Ra2ZnTeO6 [Fm-3m], antimony replacing zinc, 1 in 4 by DFT-r2SCAN → lattice parameter a 8.383 Å, avg. dopant–NN distance (6 neighbors) 2.209 Å, change in cell volume per atom 3.892 %
RbHSeO4 [P1], F substituting for O (site 5 of 12), 4.17% F by DFT-HSE06 → lattice parameter a 4.684 Å, lattice parameter b 7.810 Å, unit cell dimension c 10.88 Å, mean distance between the dopant and the closest atom 0.993 Å, change in cell volume per atom 1.335 %
Nb3Cu2 [I4/mmm], hafnium replacing niobium (next to 2 Cu and 12 Nb), 1 in 15 by DFT-r2SCAN → lattice parameter a 3.288 Å, unit cell dimension c 14.59 Å, avg. dopant–NN distance (14 neighbors) 2.996 Å, change in cell volume per atom 0.826 %
AlBAs2 [P1] by DFT-r2SCAN → lattice parameter a 3.665 Å, lattice parameter b 6.545 Å, unit cell dimension c 9.687 Å
TlF3 [Pnma] by DFT-r2SCAN → lattice parameter a 5.942 Å, lattice parameter b 7.008 Å, unit cell dimension c 4.803 Å, theoretical density 8.681 g/cm^3, average distance from each atom to its closest neighbor 2.194 Å, separation of the closest pair of atoms 2.152 Å [experimental value: a = 5.825, b = 7.024, c = 4.851 Å (diffraction, on the paper's own axes), density 8.65 g/cm³ (298 K)]
Ti2MoCu [Fm-3m] by DFT-r2SCAN → lattice parameter a 6.197 Å, theoretical density 7.123 g/cm^3, average distance from each atom to its closest neighbor 2.683 Å, separation of the closest pair of atoms 2.683 Å
ordered IrIn0.5Ga0.5 [P4/mmm] by DFT-r2SCAN → lattice parameter a 2.989 Å, unit cell dimension c 6.853 Å
Pt4Pd3 [Immm] by DFT-r2SCAN → lattice parameter a 2.760 Å, lattice parameter b 3.938 Å, unit cell dimension c 19.45 Å
Cu3N [Pm-3m], As substituting for Cu, 4.17% As by DFT-r2SCAN → lattice parameter a 3.813 Å, avg. dopant–NN distance (2 neighbors) 2.112 Å, change in cell volume per atom 1.995 %
Ti6In2N [P4/mmm], Sn substituting for In, 1 in 8 by DFT-r2SCAN → lattice parameter a 4.166 Å, unit cell dimension c 8.342 Å, avg. dopant–NN distance (12 neighbors) 2.932 Å, change in cell volume per atom -0.006 %
Sr4GeS5 [I4] by DFT-HSE06 → lattice parameter a 9.401 Å, unit cell dimension c 5.999 Å
CoAg4Al3 [Pmm2], palladium replacing cobalt, 1 in 4 by DFT-PBEsol → lattice parameter a 2.959 Å, lattice parameter b 7.158 Å, unit cell dimension c 5.789 Å, avg. dopant–NN distance (4 neighbors) 2.536 Å, change in cell volume per atom 1.071 %
ordered Mg2Si0.25Sn0.75 [Pm-3m] by DFT-HSE06 → lattice parameter a 6.661 Å, theoretical density 3.251 g/cm^3, average distance from each atom to its closest neighbor 2.841 Å, separation of the closest pair of atoms 2.819 Å
Ta2Nb5 [C2/m], Ti substituting for Nb (next to 9 Nb and 5 Ta), 1 in 20 by DFT-r2SCAN → lattice parameter a 9.891 Å, lattice parameter b 4.673 Å, unit cell dimension c 5.473 Å, avg. dopant–NN distance (14 neighbors) 3.045 Å, change in cell volume per atom -0.223 %
Y2Cu2Ge [C2/m] by DFT-r2SCAN → lattice parameter a 4.138 Å, lattice parameter b 13.18 Å, unit cell dimension c 3.600 Å, theoretical density 6.384 g/cm^3, average distance from each atom to its closest neighbor 2.676 Å, average distance between Ge and its 2 nearest neighbours 2.625 Å
Y3PdCu2 [P4/mmm] by DFT-r2SCAN → lattice parameter a 3.474 Å, unit cell dimension c 10.45 Å, theoretical density 6.586 g/cm^3, average distance from each atom to its closest neighbor 3.009 Å, separation of the closest pair of atoms 3.006 Å